Heusler Co2FeSn(311) surface; DFT (r2SCAN); surface energy σ 1.86 J/m2
joséite-B (Bi4Te2S); r²SCAN+D4, with independent particles; Im(ñ) of the film at 193 nm 1.25; Re(ñ) of the film at 193 nm 0.79
CaNb2O6 [Pbcn], temperature: 300, mass of: Nb, mass: 180.9; Boltzmann equation in the hybrid HSE06, with Nb's mass set to 180.9; average lattice thermal conductivity at 300 K from the Boltzmann transport equation (HSE06, mass of one element changed) 3.46 W/(m·K); largest principal value of the HSE06 BTE lattice thermal conductivity tensor at 300 K after mass substitution on one element 5.13 W/(m·K); phonon thermal conductivity κph in the lowest-κ direction at 300 K, from the Boltzmann equation with the HSE06 hybrid functional and a modified mass for one element 2.62 W/(m·K); HSE06 BTE anisotropy factor of κ_lat (max/min over directions) at T = 300 K with the mass of one atomic species changed 1.96; average isotopically pure lattice thermal conductivity at 300 K (BTE, HSE06, atomic mass of one element changed) 3.49 W/(m·K); mean relative phonon linewidth at 300 K (BTE, HSE06, one element's mass changed) 2.14 %
CaV2O6 [C2/m]; DFT (r2SCAN); E_f -2.82 eV atom⁻¹ [experiment: formation enthalpy = -2329 kJ/mol (298 K, Kubaschewski's thermochemical tables)]